DFT results

At the GGA-PBEsol level, orthorhombic SnHgCu₂Se₂Te₂ (No. 42) (remark: without LO-TO splitting) shows a highest-frequency Γ mode without LO–TO splitting of 204 cm⁻¹.
At the GGA-PBEsol level, Zr2WC2 (R3m) (remark: without LO-TO splitting) shows a highest-frequency Γ mode without LO–TO splitting of 615 cm⁻¹.
At the GGA-PBEsol level, tetragonal calcium thioaluminate (No. 111) (remark: without LO-TO splitting) shows a highest-frequency Γ mode without LO–TO splitting of 492 cm⁻¹.
According to GGA-PBEsol, TaRh2Zn (I4/mmm) (remark: without LO-TO splitting) has a highest-frequency Γ mode without LO–TO splitting of 218 cm⁻¹.
According to rVV10, trigonal ReVS₃Se (No. 156) (remark: without LO-TO splitting) has a highest-frequency Γ mode without LO–TO splitting of 404 cm⁻¹.
At the r²SCAN level, cubic NiTaSi (No. 216) (remark: without LO-TO splitting) shows a highest-frequency Γ mode without LO–TO splitting of 306 cm⁻¹.
According to GGA-PBEsol, tetragonal SnZnTi₂ (No. 123) (remark: without LO-TO splitting) has a highest-frequency Γ mode without LO–TO splitting of 242 cm⁻¹.
At the N12 level, trigonal Ge₂Sn₄Se₅Te (No. 156) (remark: without LO-TO splitting) shows a highest-frequency Γ mode without LO–TO splitting of 176 cm⁻¹.
According to GGA-PBEsol, orthorhombic Sr₅Se₄Te (No. 71) (+3.6% strain along [001], no Poisson relaxation) (remark: without LO-TO splitting) has a highest-frequency Γ mode without LO–TO splitting of 171 cm⁻¹.
According to HSE06, tetragonal Au₂ScBa (No. 123) (remark: without LO-TO splitting) has a highest-frequency Γ mode without LO–TO splitting of 180 cm⁻¹.
According to PET-OMat-S (machine-learned potential), tetragonal PdWHf₂ (No. 123) (+3% [110] uniaxial strain) (remark: without LO-TO splitting) has a highest-frequency Γ mode without LO–TO splitting of 170 cm⁻¹.
At the GGA-PBEsol level, rhombohedral V₂ZrC₂ (No. 166) (in the unit cell of TaV₂C₂) (remark: without LO-TO splitting) shows a highest-frequency Γ mode without LO–TO splitting of 657 cm⁻¹.
At the GGA-PBEsol level, tetragonal SnZnMn (No. 129) (in the unit cell of MnZnGe) (remark: without LO-TO splitting) shows a highest-frequency Γ mode without LO–TO splitting of 319 cm⁻¹.
According to PET-OMAD-S+D3(BJ) (machine-learned potential), MgHg2Zn5S8 (P3m1) (remark: without LO-TO splitting) has a highest-frequency Γ mode without LO–TO splitting of 411 cm⁻¹.
According to r²SCAN, rhombohedral Ga₂In₃As₄Sb (No. 160) (remark: without LO-TO splitting) has a highest-frequency Γ mode without LO–TO splitting of 250 cm⁻¹.
At the r²SCAN level, rhombohedral ZnSc₂GeO₆ (No. 146) (+3.6% shear deformation between [112̄0] and [11̄00]) (remark: without LO-TO splitting) shows a highest-frequency Γ mode without LO–TO splitting of 672 cm⁻¹.
According to MACE-MPA-0+D3(BJ) (machine-learned potential), rhombohedral Ga₄Sr₂BaO₉ (No. 155) (remark: without LO-TO splitting) has a highest-frequency Γ mode without LO–TO splitting of 698 cm⁻¹.
According to PET-OMAD-S (machine-learned potential), tetragonal CuAg₂Mg (No. 139) ((110) in-plane biaxial strain of +2.4%) (remark: without LO-TO splitting) has a highest-frequency Γ mode without LO–TO splitting of 253 cm⁻¹.
According to r²SCAN, AuMgBi (C2/m) (on the lattice of AgMgBi) (remark: without LO-TO splitting) has a highest-frequency Γ mode without LO–TO splitting of 236 cm⁻¹.
According to HSE06, trigonal RuSrTeO₆ (No. 149) (-2.4% strain along [0001], no Poisson relaxation) (remark: without LO-TO splitting) has a highest-frequency Γ mode without LO–TO splitting of 705 cm⁻¹.
At the LDA level, cubic AlY₂Mg (No. 225) (remark: without LO-TO splitting) shows a highest-frequency Γ mode without LO–TO splitting of 243 cm⁻¹.
According to MACE-MPA-0 (machine-learned potential), NaAgSe (Cmme) (remark: doubtful: it relaxed to a cell whose proportions differ from the given one's by over 8%; without LO-TO splitting) has a highest-frequency Γ mode without LO–TO splitting of 236 cm⁻¹.
According to MACE-MPA-0+D3(BJ) (machine-learned potential), tetragonal ZnLiCsSe₂ (No. 119) (remark: without LO-TO splitting) has a highest-frequency Γ mode without LO–TO splitting of 373 cm⁻¹.
At the r²SCAN level, trigonal GaZn₂Sc₃ (No. 164) ((0001) in-plane biaxial strain of +1.6%, no out-of-plane cell relaxation) (remark: without LO-TO splitting) shows a highest-frequency Γ mode without LO–TO splitting of 233 cm⁻¹.
At the GGA-PBEsol level, trigonal Sn₃Ge₈Pb (No. 156) ((112̄0) in-plane biaxial strain of -2.25%, no out-of-plane cell relaxation) (remark: without LO-TO splitting) shows a highest-frequency Γ mode without LO–TO splitting of 266 cm⁻¹.
At the GGA-PBEsol level, orthorhombic ZrHf₃ (No. 65) (remark: without LO-TO splitting) shows a highest-frequency Γ mode without LO–TO splitting of 152 cm⁻¹.
At the r²SCAN level, BaPb2Te3 (P-3m1) (remark: without LO-TO splitting) shows a highest-frequency Γ mode without LO–TO splitting of 121 cm⁻¹.
At the HSE06 level, tetragonal GaAuS₂ (No. 122) (in the unit cell of AgGaS₂) (remark: without LO-TO splitting) shows a highest-frequency Γ mode without LO–TO splitting of 348 cm⁻¹.
At the GGA-PBEsol level, monoclinic SnCd₂K₂Te₄ (No. 12) (remark: without LO-TO splitting) shows a highest-frequency Γ mode without LO–TO splitting of 162 cm⁻¹.
At the PET-OMAD-S (machine-learned potential) level, orthorhombic SnHgAg₂S₂Se₂ (No. 42) ((001) in-plane biaxial strain of +1.2%) (remark: without LO-TO splitting) shows a highest-frequency Γ mode without LO–TO splitting of 301 cm⁻¹.
According to rVV10, cubic carbon dioxide (No. 205) (remark: without LO-TO splitting) has a highest-frequency Γ mode without LO–TO splitting of 2298 cm⁻¹. Experiment gives CO2 (alpha-CO2 (cubic), Pa-3) a highest zone-centre phonon of 2344 cm⁻¹ (film, 65 K, infrared transmission spectroscopy).
According to HSE06+D3, trigonal Ga₃InTe₃Se (No. 156) ((0001) in-plane biaxial strain of +1.5%, no out-of-plane cell relaxation) (remark: without LO-TO splitting) has a highest-frequency Γ mode without LO–TO splitting of 284 cm⁻¹.